Within DFT-r2SCAN, Ni7Cu5 [P63] is found to have a formation energy of 0.04 eV/atom.
BN [R3m] was studied in DFT-r2SCAN, where its bulk modulus equals 392 GPa. When BN (cubic, F-43m) is measured, the bulk modulus is 369 GPa.
Within DFT-r2SCAN, AcGaThN2 [P21/m] is found to have a shear modulus of 52 GPa and a Young's modulus of 133 GPa.
Within DFT-r2SCAN, BaCa2N2 [P-3m1] is found to have a formation energy of -0.77 eV/atom.
A neutral Te vacancy in Sr16Ge3As2Te7 [P1] was studied in r2SCAN+rVV10, where its change of the net moment by a vacancy equals 0.00 μB.
Cs2O [Fd-3m] was studied in r2SCAN+rVV10, where its formation energy equals -1.19 eV/atom. As measured, Cs2O (hexagonal, R-3m) has a formation enthalpy of -346 kJ/mol (298 K).
Within DFT-r2SCAN, Co3Ni2BeGe3 [P63/mmc] is found to have a bulk modulus of 172 GPa.
Within DFT-r2SCAN, the (101) surface of YNbO4 [I41/amd] is found to have an ionization energy of 6.23 eV.
Within DFT-HSE06, NaSiBO4 [Cc] is found to have a computed least direct gap of 7.22 eV.
The (110) surface of WFeGe [F-43m] (slab: large) was studied in the study of adsorption in HSE06+D4 (starting from r2SCAN+rVV10's structures), where its adsorption energy of CO by HSE06+D4 equals -2.81 eV.
Within DFT-r2SCAN, Mn5Ge4O18 [C2/m] is found to have an elongation of the equilibrium shape of 1.5, a flatness of the equilibrium shape of 1.07, a share of the equilibrium shape on its main form of face of 29 %, a mean surface energy of the equilibrium shape of 1.38 J/m² and a formation energy of a 5 nm particle of -1.810 eV per atom.
Within DFT-r2SCAN, the (001) surface of ThP2O7 [Pca21] is found to have a surface energy of 0.77 J/m2.
Ca3(PO4)2 [R-3] was studied in DFT-r2SCAN, where its electronic permittivity by r2SCAN equals 3.03.
MgPdTeO6 [P312] was studied in DFT-r2SCAN, where its shear modulus equals 72 GPa and its Young's modulus equals 184 GPa.
Within DFT-r2SCAN, L12 ScIr3 is found to have a bulk modulus of 265 GPa.
Within r2SCAN+rVV10, Zr6VBr11 [P-1] is found to have a density of 4.71 g/cm³, an energy above competing phases of 118 meV/atom and a cohesive energy of 4.45 eV/atom.
Within DFT-r2SCAN, CuInGaO4 [P21/m] is found to have a volume of 11.5 Å³/atom.
InHf2N3 [P-3m1] was studied in DFT-HSE06, where its computed least direct gap equals 1.08 eV and its computed band gap with spin-orbit coupling equals 0.71 eV.
Hf4Sn2N3 [Cmcm] was studied in DFT-r2SCAN, where its formation energy equals -1.23 eV/atom.
Within DFT-r2SCAN, Ca15Eu(O2)16 [Cm] (remark: the magnetic order is undecided) is found to have a net magnetic moment of 0.15 μB/atom.
TiO(SO4) [Pnma] was studied in DFT-r2SCAN, where its volume equals 12.2 Å³/atom. In experiments on TiO(SO4) (Pnma), the volume is 12.95 Å³/atom (298 K, diffraction).
Within DFT-r2SCAN, LiSiSe2 [P-1] is found to have a density of 3.20 g/cm³, an energy above competing phases of 38 meV/atom and a cohesive energy of 3.66 eV/atom.
Tl2Ge4S5 [P21/c] was studied in vdW-DF3-opt2, where its density equals 5.63 g/cm³.
Cu2Ni2VW3O16 [P2] was studied in DFT-r2SCAN (remark: the magnetic order is undecided), where its net magnetic moment equals 0.00 μB/atom.
The (0001) surface of Co3GaGe2 [P6/mmm] was studied in PET-MAD, where its adsorption energy of whole H2O by a learned potential, which relaxed the structures equals -0.17 eV.
CoTeS [Pca21] was studied in DFT-r2SCAN, where its bulk modulus equals 80 GPa.
Within r2SCANh, Ge15OsO32 [C2] is found to have a formation energy of -1.73 eV/atom.
Within DFT-r2SCAN, RhIrB2 [C2/m] is found to have a density of 12.78 g/cm³, an energy above competing phases of 7 meV/atom, a cohesive energy of 6.55 eV/atom and a states at Fermi level of 0.13 per eV per atom.
Within r2SCAN+U, Ti5GeO12 [I-4m2] is found to have a volume of 11.3 Å³/atom.
Ni16TlAl10P2 [P4/mmm] was studied in DFT-r2SCAN, where its density equals 6.61 g/cm³, its cohesive energy equals 4.64 eV/atom and its states at Fermi level equals 0.561 per eV per atom.
Within HSE06+D3, GaAlTe2 [R3m] is found to have a formation energy of -0.40 eV/atom.
Within DFT-r2SCAN, the (001) surface of TaNb2O6 [P21/c] (remark: perhaps lowered by a distortion) is found to have a surface energy of 1.22 J/m2.